DFT results

Within LDA, orthorhombic GaLiS₂(110) surface (d_slab = 10.1 Å) is found to have an EA of 3.65 eV. Within r2SCAN, rhombohedral B₂NP(112̄0) surface (R3m) (d_slab = 8.7 Å) is found to have an EA of 4.45 eV. orthorhombic PdSeS(100) surface (Pca2₁) (d_slab = 8.7 Å) was studied in HSE06 (remark: doubtful: the k-points may have missed a band edge, or a crossing of bands), where its EA equals 4.71 eV. Within PBEsol+D3(BJ), a sheet of LiNH2O3 (P21/c) (2 layers) is found to have an EA of 3.16 eV. Within HSE06@PBE, the (100) surface of Ba2ZrS4 (I4/mmm) (4.9 Å film) is found to have an EA of 2.51 eV. Within PBE, tetragonal TmNaO₂(001) surface (I4₁/amd) (d_slab = 5.1 Å) is found to have an EA of 3.79 eV. A sheet of alpha-GeSe (Pnma) (2 layers) was studied in HSE06@PBE, where its EA equals 3.30 eV. Measurements on GeSe (Pnma) find an electron affinity of 4.27 eV (ionisation energy less the band gap). Within HSE06@PBE, the (110) surface of zinc-blende AlAs (F-43m) (18.2 Å film) is found to have an EA of 4.11 eV. When AlAs (zincblende, F-43m) is measured, the electron affinity is 3.5 eV (298 K). Within r2SCAN, a freestanding sheet of Hf₄S₄TeSe₃ is found to have an EA of 5.07 eV. A freestanding sheet of monoclinic Bi₃AsSe₆ (Cm) (2 layers thick) was studied in LDA (remark: doubtful), where its EA equals 5.16 eV. A sheet of SnPtS2Se2 (C2/m) (2 layers) was studied in PBE, where its EA equals 4.84 eV. trigonal Cd₂SeTe(112̄0) surface (P3m1) (d_slab = 8.9 Å) was studied in HSE06@PBE, where its EA equals 3.79 eV.